{"formula": "AlSrN", "sg": "P4/nmm, No. 129", "xc": "WC", "average DOS within approximately ±0.2 eV of the Fermi level [states/eV per atom]": 0.191}
{"formula": "AlYSe3", "sg": "R3m, No. 160", "xc": "rVV10", "mean atomic volume [Å3/atom]": 25.4}
{"formula": "SnHf2SSe5", "sg": "Cm, No. 8", "xc": "rev-vdW-DF2", "remark": "doubtful: it includes the strain energy of another functional's geometry", "formation energy from the elements [eV per atom]": -1.04}
{"formula": "ThCa2S4", "sg": "Cmmm, No. 65", "xc": "r²SCAN+D3(BJ)-ATM", "softest optical mode frequency at q = 0 (negative if unstable) [cm⁻¹]": 61.85, "direction-averaged optical dielectric constant": 4.567, "long-wavelength index of refraction (isotropic average)": 2.137}
{"formula": "Al5P4Sb", "sg": "I-4, No. 82", "xc": "GFN1-xTB (tight binding)", "remark": "without LO-TO splitting", "highest optical phonon frequency at Γ [cm⁻¹]": 414}
{"formula": "Mo5Ru2Nb", "sg": "I4/mmm, No. 139", "xc": "PET-OMAD-S (machine-learned potential)", "bulk elastic modulus [GPa]": 259}
{"formula": "Au4SrP2", "sg": "R-3m, No. 166", "xc": "rVV10", "formation energy from the elements [eV per atom]": -0.26}
{"formula": "GaS", "sg": "R-3m, No. 166", "case": "-1.5% uniaxial strain along [0001]", "xc": "GW (G0W0@HSE06)", "calculated energy gap [eV]": 2.64, "measured": "GaS (3-layer polytype, R-3m): band gap 2.55 eV (film, room-temperature photoluminescence)"}
{"formula": "In3Ga3P4As2", "sg": "P3m1", "xc": "PET-MAD-S 1.6+D3(BJ) (machine-learned potential)", "G_H [GPa]": 35.93, "Hill-averaged Young's modulus [GPa]": 91.90, "C11 [GPa]": 118.2, "C12 [GPa]": 48.75, "C13 [GPa]": 34.08, "C33 [GPa]": 154.7}
{"formula": "BiCoSe", "sg": "Pmn2_1, No. 31", "case": "on the lattice of CoBiTe", "xc": "r2SCAN meta-GGA", "mean nearest-neighbour distance [angstrom]": 2.558, "⟨d⟩ from the Se site to its 3 NNs [angstrom]": 2.541}
{"formula": "AsSAt", "sg": "P2_1/m, No. 11", "xc": "DFT (PBEsol)", "θ_D from the mean sound velocity [K]": 114.4}
{"formula": "AuPtBaGe2", "sg": "I-4m2, No. 119", "xc": "r2SCAN meta-GGA", "average DOS within approximately ±0.2 eV of the Fermi level [states/eV per atom]": 0.530}
{"formula": "Cs2LiInCl6", "sg": "P-3m1", "xc": "HSE06+BSE", "binding energy E_b of the lowest-energy direct exciton [eV]": 1.278, "E_X (lowest bright state) [eV]": 4.156, "refractive index at λ = 589 nm from the Bethe–Salpeter equation": 1.837}
{"formula": "Nb5Sn", "sg": "Cmmm", "xc": "MACE-MPA-0 (machine-learned potential)", "formation energy from the elements [eV per atom]": -0.09}
{"formula": "Pb2ZnO2I2", "sg": "C2/m", "xc": "DFT-LDA", "mean atomic volume [Å3/atom]": 22.6}
{"formula": "PtLiKF6", "sg": "P312, No. 149", "xc": "HSE06 hybrid DFT", "calculated energy gap [eV]": 4.99}